Calculated properties

We ran DFT-r2SCAN on La$_{2}$Hf$_{2}$O$_{7}$ (C2/m, No. 12) and found that its unit-cell parameter a is 7.094 angstrom, its lattice constant b is 10.09 angstrom, its c lattice constant is 5.616 angstrom, its density ρ is 6.283 g cm⁻³, its mean nearest-neighbor separation is 2.040 angstrom and its ∠(a, c) of the conventional cell is 100.8 °. Experiment gives La2Hf2O7 (pyrochlore, Fd-3m) a density of 7.84 g/cm³.
When ordered PbS$_{0.4}$Se$_{0.2}$Te$_{0.4}$ (C2/m, No. 12) is calculated with DFT-r2SCAN, the unit-cell parameter a is 14.63 angstrom, the lattice constant b is 4.409 angstrom, the c lattice constant is 10.80 angstrom, the density ρ is 7.858 g cm⁻³, the mean nearest-neighbor separation is 3.056 angstrom and the ∠(a, c) of the conventional cell is 119.5 °.
We ran HSE06+D3 on C$_{11}$H$_{13}$ClN$_{2}$O (P-1, No. 2) (+1.5% uniaxial deformation along [100]) and found that its unit-cell parameter a is 7.295 angstrom, its lattice constant b is 8.553 angstrom, its c lattice constant is 9.728 angstrom, its density ρ is 1.379 g cm⁻³, its mean nearest-neighbor separation is 1.155 angstrom and its minimum first-shell coordination distance d$_{min}$ of O is 1.004 angstrom. In experiments on C11H13ClN2O (P-1), a = 7.348, b = 8.642, c = 9.832 Å (single crystal, 296 K, single-crystal X-ray diffraction, on the paper's own axes).
When ordered Cu$_{2}$NiSi$_{0.5}$Ge$_{0.5}$O$_{5}$ (Cm, No. 8) (+2.25% uniaxial deformation along [001]) is calculated with DFT-r2SCAN, the unit-cell parameter a is 9.407 angstrom, the lattice constant b is 6.226 angstrom, the c lattice constant is 8.140 angstrom, the density ρ is 5.058 g cm⁻³, the mean nearest-neighbor separation is 1.797 angstrom and the minimum first-shell coordination distance d$_{min}$ of Ni is 2.018 angstrom.
When ordered In$_{0.8}$Ga$_{0.2}$Sb$_{0.4}$As$_{0.6}$ (Cm, No. 8) (+0.5% biaxial strain parallel to (100)) is calculated with DFT-r2SCAN, the unit-cell parameter a is 22.70 angstrom, the lattice constant b is 4.409 angstrom, the c lattice constant is 6.238 angstrom, the density ρ is 5.513 g cm⁻³, the mean nearest-neighbor separation is 2.617 angstrom and the minimum first-shell coordination distance d$_{min}$ of Sb is 2.662 angstrom.
We ran r2SCAN+D3(BJ) on TaWS2Te2 (P3m1) and found that its unit-cell parameter a is 3.382 angstrom, its c lattice constant is 26.65 angstrom, its density ρ is 8.608 g cm⁻³ and its mean nearest-neighbor separation is 2.579 angstrom.
When TiSn$_{3}$S$_{6}$Se$_{2}$ (C2, No. 5) (at p = 1 GPa) is calculated with DFT-r2SCAN, the unit-cell parameter a is 12.53 angstrom, the lattice constant b is 7.340 angstrom, the c lattice constant is 7.333 angstrom, the density ρ is 4.491 g cm⁻³, the mean nearest-neighbor separation is 2.513 angstrom and the minimum first-shell coordination distance d$_{min}$ of S is 2.388 angstrom.
We ran DFT-r2SCAN on Hf$_{2}$ZrVN$_{4}$ (Pmmm, No. 47) (at p = 6 GPa) and found that its unit-cell parameter a is 3.172 angstrom, its lattice constant b is 4.454 angstrom, its c lattice constant is 6.244 angstrom, its density ρ is 10.45 g cm⁻³, its mean nearest-neighbor separation is 2.202 angstrom and its minimum first-shell coordination distance d$_{min}$ of V is 2.190 angstrom.
When V$_{5}$In (Cmmm, No. 65) is calculated with DFT-r2SCAN, the unit-cell parameter a is 4.460 angstrom, the lattice constant b is 12.49 angstrom, the c lattice constant is 3.119 angstrom, the density ρ is 7.061 g cm⁻³ and the mean nearest-neighbor separation is 2.508 angstrom.
When ThSi2-type YSi2 (I41/amd) (-0.5% biaxial strain in the (110) plane) is calculated with DFT-r2SCAN, the unit-cell parameter a is 3.974 angstrom, the c lattice constant is 14.48 angstrom, the density ρ is 4.213 g cm⁻³, the mean nearest-neighbor separation is 2.573 angstrom, the minimum first-shell coordination distance d$_{min}$ of Si is 2.339 angstrom and the d$_{max}$ from Si to its first coordination shell is 2.387 angstrom. In the lab, unstrained YSi2 (alpha-ThSi2 type, I41/amd) shows a = 4.04, c = 13.42 Å. In the lab, unstrained YSi2 (tetragonal, I41/amd) shows a density of 4.39 g/cm³ (theoretical density).
We ran DFT-HSE06 on Rb$_{2}$LiAsF$_{6}$ (Fm-3m, No. 225) and found that its unit-cell parameter a is 8.435 angstrom, its density ρ is 4.060 g cm⁻³, its mean nearest-neighbor separation is 2.255 angstrom, its minimum first-shell coordination distance d$_{min}$ of As is 2.061 angstrom and its d$_{max}$ from As to its first coordination shell is 2.061 angstrom.
We ran r2SCAN+rVV10 on C5FeSe5 (C2/c) and found that its unit-cell parameter a is 13.57 angstrom, its lattice constant b is 7.678 angstrom, its c lattice constant is 11.35 angstrom, its density ρ is 3.138 g cm⁻³, its mean nearest-neighbor separation is 1.692 angstrom and its ∠(a, c) of the conventional cell is 113.9 °.
We ran DFT-PBEsol on LaMn$_{2}$GeSi (I4mm, No. 107) (+1% biaxial strain parallel to (001)) and found that its unit-cell parameter a is 4.022 angstrom, its c lattice constant is 10.57 angstrom, its density ρ is 6.788 g cm⁻³, its mean nearest-neighbor separation is 2.526 angstrom, its minimum first-shell coordination distance d$_{min}$ of Ge is 2.422 angstrom and its d$_{max}$ from Ge to its first coordination shell is 2.422 angstrom.
We ran DFT-r2SCAN on Ba$_{2}$Ag$_{2}$Zn$_{4}$GaPb (C2, No. 5) and found that its unit-cell parameter a is 6.742 angstrom, its lattice constant b is 10.54 angstrom, its c lattice constant is 6.750 angstrom, its density ρ is 7.123 g cm⁻³, its mean nearest-neighbor separation is 2.810 angstrom and its ∠(a, c) of the conventional cell is 90.55 °.
When RbLiGeF6 (P312) is calculated with DFT-PBEsol, the unit-cell parameter a is 5.174 angstrom, the c lattice constant is 6.000 angstrom, the density ρ is 3.330 g cm⁻³ and the mean nearest-neighbor separation is 1.950 angstrom.
When Ti5Pt (Cmmm) (+1% uniaxial strain along [010]) is calculated with DFT-r2SCAN, the unit-cell parameter a is 4.364 angstrom, the lattice constant b is 13.91 angstrom, the c lattice constant is 3.260 angstrom, the density ρ is 7.293 g cm⁻³, the mean nearest-neighbor separation is 2.729 angstrom and the minimum first-shell coordination distance d$_{min}$ of Ti is 2.723 angstrom.
When SrMg$_{2}$Pt (Cmcm, No. 63) is calculated with DFT-r2SCAN, the unit-cell parameter a is 4.340 angstrom, the lattice constant b is 11.27 angstrom, the c lattice constant is 8.146 angstrom, the density ρ is 5.524 g cm⁻³ and the mean nearest-neighbor separation is 2.853 angstrom.
When LaMnPtGe$_{2}$ (I-4m2, No. 119) (-1% biaxial strain parallel to (001)) is calculated with DFT-PBEsol, the unit-cell parameter a is 4.168 angstrom, the c lattice constant is 10.64 angstrom, the density ρ is 9.598 g cm⁻³, the mean nearest-neighbor separation is 2.638 angstrom, the minimum first-shell coordination distance d$_{min}$ of Mn is 2.493 angstrom and the d$_{max}$ from Mn to its first coordination shell is 2.493 angstrom.
When Mg2AlSbN4 (Pmn21) (-0.75% uniaxial strain along [001]) is calculated with DFT-HSE06, the unit-cell parameter a is 6.491 angstrom, the lattice constant b is 5.851 angstrom, the c lattice constant is 5.237 angstrom, the density ρ is 4.231 g cm⁻³, the mean nearest-neighbor separation is 1.943 angstrom and the minimum first-shell coordination distance d$_{min}$ of Mg is 2.053 angstrom.
When Ti$_{2}$Pt$_{3}$ (Cmcm, No. 63) (+2.4% uniaxial deformation along [001]) is calculated with DFT-r2SCAN, the unit-cell parameter a is 14.13 angstrom, the lattice constant b is 4.712 angstrom, the c lattice constant is 4.746 angstrom, the density ρ is 14.31 g cm⁻³, the mean nearest-neighbor separation is 2.630 angstrom and the minimum first-shell coordination distance d$_{min}$ of Pt is 2.608 angstrom.
When In2AlPSb2 (F222) is calculated with DFT-PBEsol, the unit-cell parameter a is 3.111 angstrom, the lattice constant b is 7.680 angstrom, the c lattice constant is 23.37 angstrom, the density ρ is 6.317 g cm⁻³ and the mean nearest-neighbor separation is 2.741 angstrom.
When ScMn$_{2}$Ga$_{5}$ (I4/mmm, No. 139) (FM spin arrangement) is calculated with DFT-PBEsol, the unit-cell parameter a is 3.886 angstrom, the c lattice constant is 15.57 angstrom, the density ρ is 7.111 g cm⁻³ and the mean nearest-neighbor separation is 2.581 angstrom.
When ordered SnTe$_{0.125}$S$_{0.875}$ (Cm, No. 8) is calculated with r2SCAN+rVV10, the unit-cell parameter a is 9.143 angstrom, the lattice constant b is 8.029 angstrom, the c lattice constant is 11.29 angstrom, the density ρ is 5.214 g cm⁻³, the mean nearest-neighbor separation is 2.649 angstrom and the ∠(a, c) of the conventional cell is 90.14 °.
When YCu$_{4}$Al$_{2}$ (I4/mmm, No. 139) (-3.6% biaxial strain parallel to (001)) is calculated with DFT-r2SCAN, the unit-cell parameter a is 6.125 angstrom, the c lattice constant is 5.197 angstrom, the density ρ is 6.764 g cm⁻³, the mean nearest-neighbor separation is 2.457 angstrom, the minimum first-shell coordination distance d$_{min}$ of Cu is 2.344 angstrom and the d$_{max}$ from Cu to its first coordination shell is 3.082 angstrom.